Simulation summary

Ca3 Ga1 N1 [Pm-3m, #221] by r2SCAN => V/N 22.9 Å3/atom
Al2 Mg2 Sr1 [I4/mmm, #139] by PBEsol => V/N 24.8 Å3/atom
Be1 O6 Si2 Zn1 [R-3, #148] by r²SCAN+rVV10 => V/N 12.5 Å3/atom
KBCH6 [R3m] by r2SCAN => V/N 11.8 Å3/atom
Bi1 Hg1 Sb1 Sn1 [P-3m1, #164] by r2SCAN => V/N 35.1 Å3/atom
ordered BiI0.5Cl0.5 [C2/m, #12] by r²SCAN+rVV10 => V/N 35.8 Å3/atom
P2 S2 W3 [R3m, #160] by r2SCAN => V/N 16.6 Å3/atom
Na2CrH2F8 [C2/m] by r²SCAN+U => V/N 10.8 Å3/atom
Cu2 La1 Si2 [I4/mmm, #139] by r2SCAN => V/N 17.0 Å3/atom
Cu1 Pd2 Zn1 [Fm-3m, #225] by PBEsol => V/N 13.3 Å3/atom
Li5 Pt3 Sb3 [P6_3/mmc, #194] by r2SCAN => V/N 17.7 Å3/atom
In1 Te1 [P4/nmm, #129] by r²SCAN+rVV10 => V/N 30.8 Å3/atom [experiment: In1 Te1 (Fm-3m): volume = 29.22 Å³/atom (diffraction)]